Cu3Au-type VPt<sub>3</sub> (P = 6 GPa) was studied in DFT (LDA), where its density of states within about 0.2 eV of the Fermi level equals 1.053 states/eV per atom, its mean Fermi velocity equals 2.533 10⁵ m/s, its spin polarisation near the Fermi level equals 74.13 % and its largest spin moment on one atom equals 1.246 μB. Experiment gives VPt3 (phase not stated) at ambient pressure an ordered moment of 1 μB (for V, 1.7 K, atomically ordered).

Within PBEsol+D3(BJ), SiC [P3m1] is found to have an electron effective mass of 0.34 electron masses. Experiment gives SiC (α, P63mc) an electron mass of 0.6 m_e (averaged effective mass).

hexagonal ScSeF [P6<sub>3</sub>mc] was studied in DFT-r2SCAN, where its hole mass (harmonic mean over directions) equals 1.067 m_e, its shear modulus (Hill average) equals 38.64 GPa, its Young's modulus (Hill average) equals 100.6 GPa, its elastic constant C11 equals 139.1 GPa and its elastic constant C12 equals 60.38 GPa.

Within DFT-r2SCAN, rhombohedral MgGa<sub>2</sub>SiO<sub>6</sub> [R3] is found to have a density of 5.199 g/cm³, a mean distance to the nearest neighbour of 1.845 Å, a lattice constant a of 4.896 Å, a lattice constant c of 13.28 Å and a mean distance from the Si site to its 6 nearest neighbours of 1.806 Å.

tetragonal Y<sub>4</sub>Pt<sub>4</sub>GaSn [P4/mbm] was studied in PET-OMAD-S (machine-learned potential), where its volume equals 21 Å³ per atom.

Within MACE-MPA-0 (machine-learned potential), purple plague (gold dialuminide) [Fm-3m] (-1% uniaxial strain parallel to [110]) is found to have a volume of 18 Å³ per atom. When unstrained AuAl2 (Fm-3m) is measured, the volume is 18.00 Å³/atom (diffraction).

Within HSE06+D3(BJ), C6H9N3S2 [P21] (at 1.5 GPa) is found to have a calculated smallest direct gap of 2.808 eV.

rhombohedral LaCr<sub>2</sub>AlO<sub>6</sub> [R3] was studied in DFT-PBEsol (remark: not the ground state), where its bulk modulus equals 194 GPa.